Calculated properties

| Crystal | Space group | System | Method | Remark | Result | measured |
|---|---|---|---|---|---|---|
| low-temperature Li3AsO4 | - | - | DFT (PBEsol) | - | theoretical minimum direct band gap 4.528 eV | - |
| Pb3C2Ge | #156 | - | PET-OMAD-S (machine-learned potential) | - | G_VRH 20.15 GPa; Young's modulus (Voigt–Reuss–Hill average) 54.40 GPa; C11 92.09 GPa; C12 44.64 GPa; C13 40.46 GPa; C33 108.7 GPa | - |
| NiPtSe2 | P-3m1 | - | DFT (PBE) | - | DOS within ~0.2 eV of EF 0.670 states/eV per atom; mean magnitude of the group velocity on the Fermi surface 4.066 10⁵ m/s | - |
| ZnCd2S2Se | P3m1 | - | MACE-MPA-0 (machine-learned potential) | - | bulk elastic modulus 52 GPa | - |
| Ga6Se5S | Cm | - | HSE06@PBE | - | theoretical energy gap 1.83 eV | - |
| HfTiSi4 | Amm2 | +1% uniaxial strain along [100] | DFT (PBEsol) | - | theoretical energy gap 0.00 eV | - |
| rock-salt InN | - | - | PET-MAD-S 1.6 (machine-learned potential) | - | G_VRH 105.7 GPa; Young's modulus (Voigt–Reuss–Hill average) 266.7 GPa; VRH Poisson's ratio 0.262; polycrystalline longitudinal sound velocity 6.209 km/s; S-wave velocity of the polycrystalline material 3.527 km/s; Debye temperature from elastic constants 501.8 K | InN (wurtzite, P63mc): Debye temperature = 660 K (calorimetric, calorimetry) |
| Co2Si5 | #123 | - | DFT (PBE) | - | E_f -0.23 eV per atom | - |
| B2NP | #187 | - | rev-vdW-DF2 | - | theoretical minimum direct band gap 0.567 eV | - |
| willemite-II Si3N4 | #220 | +3% [001] uniaxial strain | PET-OMAD-S (machine-learned potential) | - | atomic volume 9.7 Å³ per atom | unstrained Si3N4 (P63/m): volume = 10.39 Å³/atom (200 K, diffraction) |
| ordered Mo0.25W0.75Te2 | #6 | -2.4% [100] uniaxial strain | PBE+D3(BJ) | doubtful: the cells may differ in a second way, such as a distortion that only some of them made, so their differences needn't come from the stated change | lattice constant a 6.152 Å; lattice parameter b 3.501 Å; length of lattice vector c 13.64 Å; mass density 9.449 g/cc; ⟨dNN⟩ 2.738 Å; largest Te–ligand distance in the first coordination shell 2.801 Å | - |
| AuZnP3 | #12 | -3% [100] uniaxial strain | DFT (PBEsol) | - | DOS within ~0.2 eV of EF 0.274 states/eV per atom; total energy per atom referenced to zero strain 5.162 meV atom⁻¹; uniaxial stress σ (positive in tension) -3.014 GPa | - |
| ordered In0.75Ga0.25Se | #97 | under 0.5 GPa pressure | DFT (PBE) | doubtful: the gap is so narrow that the bands may be crossed or inverted | theoretical energy gap 0.06 eV | - |
| Ge2BiSb3Te8 | #6 | - | r2SCAN meta-GGA | - | atomic volume 31.4 Å³ per atom | - |
| h-BN | - | -2.4% [1-100] uniaxial strain | non-SCC DFTB+LJ (tight binding) | doubtful | harmonic average of the effective mass of holes over crystal directions 0.917 m_0 | - |
| HfSeTe | - | 2D sheet, isotropic in-plane strain of +6% | PW91 | - | total energy per atom referenced to zero strain 68.67 meV atom⁻¹; average in-plane stress (tensile positive) 3.683 N/m | - |
| HfZrO4 | Pc | - | HSE06@PBE | - | theoretical minimum direct band gap 5.753 eV | - |
| Sr2TiRuS6 | #87 | - | DFT-LDA | - | theoretical energy gap 0.00 eV | - |
| Si8C3Ge5 | #6 | under 4 GPa pressure | DFT (PBEsol) | - | DOS within ~0.4 eV of EF 0.167 states/eV per atom | - |
| Cd5Ga3 | R-3m | - | DFT (PBEsol) | doubtful | D(EF) 0.284 states/eV per atom | - |
| Na2Li2SSe | R3m | - | DFT (PBEsol) | - | atomic volume 20.7 Å³ per atom | - |
| ordered Hf0.5Zr0.5S2 | #119 | - | PET-OMat-S (machine-learned potential) | - | G_VRH 30.05 GPa; Young's modulus (Voigt–Reuss–Hill average) 76.13 GPa; C11 187.9 GPa; C12 40.68 GPa; C13 31.00 GPa; C33 40.66 GPa | - |
| MgSbF5 | #14 | under biaxial strain of +0.8% in the (010) plane | DFT-LDA | - | theoretical energy gap 4.01 eV | - |
| TiMo2Si6 | #21 | - | DFT (PBEsol) | - | atomic volume 13.4 Å³ per atom | - |